Calculated properties

formula, symmetry, system, measured, method, result
AgAuZnSiS4, I-4, -1% biaxial strain in the (001) plane, -, B1WC, calculated smallest direct gap 1.924 eV
HfSnPt2S8, "P2/m, no. 10", under biaxial strain of -1% in the (001) plane, -, HISS+SOC, calculated smallest direct gap 2.006 eV
ordered Zr0.5Ti0.5S3, "P-1, no. 2", -, -, BEEF-vdW, calculated smallest direct gap 0.795 eV
trirutile zinc tantalate, -, under biaxial strain of +1.5% in the (100) plane, unstrained ZnTa2O6 (Pbcn): band gap = 4.36 eV, B3PW91, calculated smallest direct gap 4.655 eV; median ħω of optical transitions 8.930 eV
C6H5BrN2, "P-1, no. 2", at a pressure of 1 GPa, -, HISS+SOC, calculated smallest direct gap 3.445 eV
Cu2ZnSnSe2Te2, "C2, no. 5", "+2.25% uniaxial deformation along [001], cell otherwise fixed", -, HSE, calculated smallest direct gap 0.517 eV
RhBO3, "R-3c, no. 167", -, -, HSE, calculated smallest direct gap 3.322 eV
Ag2ZnSiSSe3, "Cm, no. 8", under biaxial strain of -1.2% in the (001) plane, -, B3LYP, calculated smallest direct gap 2.317 eV
NaMgSbCl6, "P312, no. 149", -, -, BLYP, calculated smallest direct gap 3.181 eV
Ti2P2O9, P21/c, "+1.6% uniaxial strain along [010], other dimensions held", -, AM05, calculated smallest direct gap 3.011 eV
Be2Si2NAs3, C2, -, -, DD-r2SCANH, calculated smallest direct gap 1.594 eV; median ħω of optical transitions 5.425 eV
hafnium(IV) nitride (Hf3N4), "Pnma, no. 62", -, "Hf3N4 (cubic Th3P4 type, I-43d): band gap = 1.8 eV (nearly direct; spectroscopy combined with theory, soft X-ray spectroscopy)", HSEsol+SOC, calculated smallest direct gap 1.871 eV
Cu2HgSiS4, "I-42m, no. 121", at a pressure of 4 GPa, -, r2SCANh, calculated smallest direct gap 1.571 eV
GeHfO3, "Pm-3m, no. 221", at a pressure of 12 GPa, -, GGA-PBEsol, calculated smallest direct gap 1.818 eV
BaYNaSe3, "Cmcm, no. 63", lattice fixed to that of BaYAgSe3, -, HSE, calculated smallest direct gap 2.548 eV
Si3Ge7, I-4m2, +2.4% uniaxial strain along [100], -, HSE, calculated smallest direct gap 0.684 eV; strain energy per atom 5.316 meV atom⁻¹; tension-positive uniaxial stress 3.409 GPa
Sn2BiScSe2S3, "Cm, no. 8", -, -, HSE, calculated smallest direct gap 1.128 eV
BaSrZrS4, P21/m, -, -, PBEsol0, calculated smallest direct gap 3.946 eV
Sc4SiGeO10, "I-4m2, no. 119", "[110], [001] shear strain component = +4.5%", -, mBJ, calculated smallest direct gap 4.255 eV
Rb3SF, "Pm-3m, no. 221", -, -, GW (G0W0@r2SCAN), calculated smallest direct gap 4.072 eV; median ħω of optical transitions 8.422 eV
Ga2Al4P3Sb3, "Pmm2, no. 25", -, -, PBE0-1/3, calculated smallest direct gap 2.260 eV
selenium (Se), "C2221, no. 20", "-3% uniaxial deformation along [010], cell otherwise fixed", "unstrained Se (P3221): smallest direct gap = 1.95 eV (at an unstated temperature); unstrained Se (trigonal, P3121): hole mass = 1.4 m_e (density-of-states)", HSE06+D3(BJ), calculated smallest direct gap 2.003 eV; direction-averaged hole mass mh (harmonic mean) 0.791 mₑ
N, P42/mnm, -, "N2 (Pa-3): optical gap = 8.5 eV (film, 6 K, VUV absorption)", r2SCAN+D3(BJ), calculated smallest direct gap 7.410 eV
Cs2HgSnS4, "C2, no. 5", -, -, r²SCAN, calculated smallest direct gap 2.257 eV